Simulation summary

compound  symmetry  functional  remark  formation energy [eV atom⁻¹]  expt.
TiWTa₂Si₄  Pmm2  LAK  doubtful: it includes the strain energy of another functional's geometry  -0.16  -
LaNiZn  P-62m  PBEsol  -  -0.37  -
V₂NbTaO₁₀  Pm  PBEsol  doubtful: it includes the strain energy of another functional's geometry  -2.55  -
ReMgSrBaO₆  F4̄3m  PBEsol  doubtful: it includes the strain energy of another functional's geometry  -2.56  -
Mg₃BeO₄  P3m1  MACE-MPA-0+D3(BJ) (machine-learned potential)  -  -2.73  -
Y₂PBrCl₂  Pmmm  PET-MAD-S 1.6 (machine-learned potential)  -  -2.01  -
V2Mo2SSe7  P3m1  rev-vdW-DF2  -  -0.74  -
La2F3Br3  P-6  PBEsol  -  -3.11  -
NbZr₅  Pmmm  PBE  -  0.11  -
SrCsI₃  Pm3̄m  PET-OMat-S (machine-learned potential)  -  -1.77  -
GeSi4C5  R3m  PBE  -  -0.13  -
CdHgZnSe3  P3m1  PBE  -  -0.48  -
PbRh₆Ge  P6̄m2  SevenNet-0 (machine-learned potential)  -  -0.07  -
EuSiSb₂  P3m1  PBEsol  -  0.00  -
CsSb₂Se₆  Fd3̄m  LAK  doubtful: it includes the strain energy of another functional's geometry  -0.15  -
HfZrN2  P4mm  WC  doubtful: it includes the strain energy of another functional's geometry  -1.94  -
Ni₂YB₂C  I4/mmm  PET-OMat-S (machine-learned potential)  -  -0.54  -
Sn₂Si₃Ge₅  R3m  PBEsol  -  0.08  -
LuSeF  R3̄m  SevenNet-l3i5 (machine-learned potential)  -  -2.84  -
Al₂Y  Fd3̄m  PET-OMAD-S (machine-learned potential)  -  -0.55  formation enthalpy -160.4 kJ/mol (Calvet calorimetry)
Ga₂In₄P₃As₃  Cm  MACE-MPA-0 (machine-learned potential)  -  -0.27  -
Al₃GaB₂N₆  P3m1  PBEsol  doubtful: it includes the strain energy of another functional's geometry  -1.00  -
SnBiAg₂  P6̄m2  LDA  -  0.17  -
HfSrO₂F₂  R3m  PBE  -  -3.53  -
MoReSe4  Cm  PBE+D3(BJ)  -  -0.40  -
SnGeSi  Cm  PBE  -  0.08  -
ZnGaInO₄  R3m  PBE  -  -1.64  -
Co₁₃YTb₂C₂  P6/mmm  PBE  -  -0.14  -
FeRuBi₂O₆  Pmm2  PBE  doubtful  -1.00  -
RhNiCuAl3  Amm2  LDA  -  -0.69  -
MgNiN₂Cl₂  Amm2  r2SCAN  doubtful: it includes the strain energy of another functional's geometry  -0.05  -
HfTaC2  R-3m  r2SCAN  doubtful: it includes the strain energy of another functional's geometry  -0.98  -